First-principles data

With PBE+SOC, we obtain for fluorite-type Sn2Pt a near-Fermi-level density of states (DOS, window half-width ≈ 0.2 eV) of 0.344 states/eV per atom and a Fermi velocity averaged over the Fermi surface of 8.410 10⁵ m/s.
With PBEsol, we obtain for YB6 [Pm-3m] (biaxially strained by +0.75% in the (111) plane) a near-Fermi-level density of states (DOS, window half-width ≈ 0.2 eV) of 0.121 states/eV per atom, an energy relative to the unstrained structure of 0.442 meV/atom and a mean in-plane stress σ_∥ (positive = tensile) of 1.244 GPa.
With LAK, we obtain for TaFePb2O6 [P4/mmm] a near-Fermi-level density of states (DOS, window half-width ≈ 0.2 eV) of 0.047 states/eV per atom, a spin polarisation in the vicinity of the Fermi level of -32.87 % and a largest atomic spin magnetic moment of 4.178 μ_B. In the lab, TaFePb2O6 (alloy, R3m) shows an ordered moment of 3.08 μB (for Fe, 10 K, neutron powder diffraction).
With MS2, we obtain for CsTi2P2 [I4/mmm] a near-Fermi-level density of states (DOS, window half-width ≈ 0.2 eV) of 0.542 states/eV per atom.
Calculations on TaGe [P63/mmc] with revPBE yield a near-Fermi-level density of states (DOS, window half-width ≈ 0.2 eV) of 0.856 states/eV per atom and a Fermi velocity averaged over the Fermi surface of 4.024 10⁵ m/s.
With TPSS, we obtain for Nb2SrBaO6 [P4/mmm] (pressurized to 10 GPa) a near-Fermi-level density of states (DOS, window half-width ≈ 0.2 eV) of 0.239 states/eV per atom.
With vdW-DF, we obtain for MoTaP2Cl2 [P-6m2] (pressurized to 4 GPa) a near-Fermi-level density of states (DOS, window half-width ≈ 0.2 eV) of 0.697 states/eV per atom.
Calculations on Pt6GeSi2 [P-6] with SCAN yield a near-Fermi-level density of states (DOS, window half-width ≈ 0.2 eV) of 0.189 states/eV per atom.